Simulation summary

When beta-Si3N4 (space group P63/m) (at 4 GPa) is calculated with PBE, the volumetric change is -1.638 %.

When CuLaSTe (space group #14) (biaxially strained by +1.5% in the (010) plane, cell otherwise fixed) is calculated with HSEsol, the calculated Eg^dir is 1.059 eV.

When zinc blende BeSe is calculated with SCAN, the volume is 17.2 Å³/atom.

When MnPtNi2 (space group Pmm2) (+1% biaxial strain in the (001) plane) is calculated with LDA, the magnetization M is 1.17 Bohr magnetons per atom.

When TaMo3S5Se3 (space group P3m1) (+1% biaxial strain in the (0001) plane) is calculated with r2SCAN+D3(BJ), the ΔE vs. the undeformed cell is 2.836 meV per atom and the average of the two in-plane principal stresses (tension taken as positive) is 2.508 GPa.

When AlGaIn2N4 (space group #8) ([010], [100] shear strain component = +2.25%) is calculated with PET-MAD-S 1.6+D3(BJ) (machine-learned potential), the ΔE vs. the undeformed cell is 1.601 meV per atom and the shear stress component is 1.724 GPa.

Experimentally, CdTe (F-43m) has a Debye temperature of 158 K (from elastic constants, from measured elastic constants). When hexagonal CdTe is calculated with PBE, the θD from the mean sound velocity is 154.8 K.

We ran PBE on HfO6Sr2Zr (space group #99) and found that its theoretical density is 6.234 g/cc, its mean NN distance is 2.197 Å, its lattice parameter a is 4.150 Å, its c is 8.365 Å and its minimum Zr–neighbor distance d_min is 2.048 Å.

As measured, Bi2O2Se (I4/mmm) has a formation enthalpy of -438 kJ/mol (give or take 0.035, at 298 K, from decomposition pressures). When Bi2O2Se (space group #166) is calculated with optB88-vdW, the ΔEf is -0.90 eV/atom.

Measurements on BN (P63/mmc) find a band gap of 6.08 eV (hexagonal layered, two-photon excitation spectroscopy). We ran LDA on h-BN and found that its calculated band gap Eg is 3.40 eV.

In experiments on unstrained FePt3 (Pm-3m), the volume is 14.42 Å³/atom (diffraction). We ran EAM (force field) on FePt3 (space group P4/mmm) (+1.5% biaxial strain in the (001) plane) and found that its volume is 14.0 Å³/atom.

We ran PBEsol on a freestanding sheet of InS (with the lattice vectors of InSe) (remark: without LO-TO splitting) and found that its highest optical phonon frequency at Γ is 264 cm^-1.

We ran PBEsol on Cu4NiPdSn2 (space group #25) (-2% (001) biaxial strain) and found that its electronic DOS in a window of about ±0.2 eV centered on the Fermi energy is 0.380 states/eV per atom, its ΔE vs. the undeformed cell is 7.465 meV per atom and its average of the two in-plane principal stresses (tension taken as positive) is -4.327 GPa.

We ran PBE on Mn6IrFeN2 (space group Fm-3m) and found that its lattice parameter a is 7.486 Å, its theoretical density is 9.591 g/cc, its mean NN distance is 2.026 Å, its shortest Mn–neighbor distance in the first coordination shell is 1.871 Å and its longest Mn–neighbour distance in the first coordination sphere is 1.871 Å.

When GaInO6Sc2 (space group #146) is calculated with r²SCAN (remark: doubtful), the mh* (harmonic average over directions) is 2.269 mₑ.

When AlFe3 (D03, Fm-3m) is measured, the ordered moment is 2.14 μB (for Fe, the other Fe site, not Fe1). We ran PBEsol on L12 AlFe3 and found that its electronic DOS in a window of about ±0.2 eV centered on the Fermi energy is 0.622 states/eV per atom, its avg. Fermi velocity vF is 2.819 10⁵ m/s, its near-EF spin polarization is -13.24 % and its maximum spin magnetic moment on a single atom is 2.263 Bohr magnetons.

We ran MACE-MPA-0+D3(BJ) (machine-learned potential) on Ga3InS4 (space group #156) (-3% strain applied along the [1-100] axis) and found that its ΔE vs. the undeformed cell is 5.890 meV per atom and its uniaxial normal stress (compression negative) is -2.750 GPa.

Experimentally, unstrained InP (F-43m) has a volume of 25.41 Å³/atom (diffraction). When zinc blende InP (-2% strain applied along the [111] axis) is calculated with GFN1-xTB (tight binding), the volume is 26.4 Å³/atom.

When LaYAl2O6 (space group I-42m) (-0.8% uniaxial strain along [100]) is calculated with PBEsol, the average electron effective mass is 0.63 mₑ.

When AlLuO3 (space group #194) is calculated with PET-OMAD-S (machine-learned potential) (remark: doubtful: it relaxed to a cell whose proportions differ from the given one's by over 8%), the volume is 11.3 Å³/atom.

We ran LDA on Ge7Se8Sn (space group #8) and found that its calculated Eg^dir is 0.814 eV.

We ran PET-OMat-S (machine-learned potential) on Ga2AlN2Sb (space group P3m1) and found that its ΔEf is -0.41 eV/atom.

We ran PBE on Cd3ZnS4 (space group Pm) (-1% biaxial strain in the (001) plane) and found that its average electron effective mass is 0.14 mₑ.

When CdS2Zn (space group #186) (+1% (10-10) biaxial strain) is calculated with PBEsol, the minimum optical phonon frequency ω_min at the Γ point (imaginary modes negative) is 33.29 cm^-1.